Within PBEsol, GaAlP2 (P-4m2) is found to have a volume per atom of 20.3 Å3/atom.
Within HSE12s, KBiF4 (I41/amd) is found to have a me* of 1.09 mₑ.
Within MS-PBEl, MoN (P63/mmc) (+2.4% biaxial strain in the (11-20) plane) is found to have a volume per atom of 10.4 Å3/atom. When unstrained MoN (P63mc) is measured, the volume is 10.01 Å³/atom (diffraction).
Sc2InS (R-3m) was studied in PBEsol, where its elastic tensor component C13 equals 61.51 GPa, its elastic tensor component C33 equals 139.7 GPa, its elastic tensor component C44 equals 57.50 GPa, its orientationally averaged unscreened plasma frequency equals 3.737 eV, its bare in-plane plasma frequency ωp,ab equals 4.068 eV and its ħω_p,c equals 2.966 eV.
Within HSE06, PtPd2Al (P4/mmm) (on the lattice of PtPd2In) is found to have a calculated energy gap of 0.00 eV.
NaH3N3C3O3Cl (R3m) (-2.25% equibiaxial strain in (0001)) was studied in evGW@r2SCAN (remark: doubtful: the step to a band edge, which was taken from another method's bands, may not hold here), where its calculated minimum direct energy gap equals 9.484 eV.
K2MgGeSe4 (I-42m) was studied in LMBJ (remark: doubtful), where its hole effective mass (harmonic mean over directions) equals 1.559 mₑ.
Within PBEsol, chalcopyrite-type CuPN2 is found to have a calculated energy gap of 1.77 eV.
TiRhP (F-43m) was studied in PBEsol, where its volume per atom equals 15.4 Å3/atom.
Within HSE06, Fe6AlGaSi4 (I4/mmm) is found to have a near-Fermi-level density of states (DOS, window half-width ≈ 0.4 eV) of 0.186 states/eV per atom, an isotropic shear modulus μ (Hill approximation) of 157.0 GPa, an aggregate Young's modulus Y (VRH) of 392.0 GPa, an ω_max(Γ) of the simulation cell of 480.1 cm-1, a Poisson's ratio (Hill) of 0.248 and a longitudinal acoustic velocity (polycrystalline average) of 8.049 km s⁻¹.
Within PBEsol, Cu2ZnSnS4 (I-4) (-2.4% equibiaxial strain in (001)) is found to have a lowest ω_opt(Γ) (< 0 if imaginary) of 77.10 cm-1, a κl,avg (300 K) of 13.15 W m⁻¹ K⁻¹, an in-plane (⊥ c) lattice thermal conductivity at 300 K of 12.68 W m⁻¹ K⁻¹, a κL along the c axis at 300 K of 14.08 W m⁻¹ K⁻¹ and a mean κ_lat of the monoisotopic crystal at T = 300 K of 13.48 W m⁻¹ K⁻¹. As measured, unstrained Cu2ZnSnS4 (I-4) has a thermal conductivity of 4.72 W/(m K) (300 K) and a thermal conductivity of 5.1 W/(m K) (single crystal, 295 K, 3-omega method).
LaHg3Al (I4mm) (-0.5% equibiaxial strain in (001)) was studied in WC, where its calculated energy gap equals 0.00 eV.
Ag4CaAs2 (R-3m) was studied in r²SCAN, where its formation energy from the elements equals -0.35 eV/atom.
MoNi5 (P-62m) was studied in RPA@r2SCAN, where its formation energy from the elements equals -0.02 eV/atom.
IrPt3 (P4/mmm) was studied in r²SCAN, where its elastic tensor component C33 equals 377.1 GPa, its elastic tensor component C44 equals 103.4 GPa, its Poisson's ratio (Hill) equals 0.368, its longitudinal acoustic velocity (polycrystalline average) equals 4.365 km s⁻¹, its transverse sound velocity vt of the polycrystalline aggregate equals 1.995 km s⁻¹ and its θD from elastic constants equals 270.9 K.
Within PET-OMat-S (machine-learned potential), Pt2CoIn (P4/mmm) is found to have an isotropic shear modulus μ (Hill approximation) of 55.60 GPa, an aggregate Young's modulus Y (VRH) of 149.7 GPa, an elastic tensor component C11 of 195.9 GPa, an elastic tensor component C12 of 138.3 GPa, an elastic tensor component C13 of 140.6 GPa and an elastic tensor component C33 of 231.6 GPa.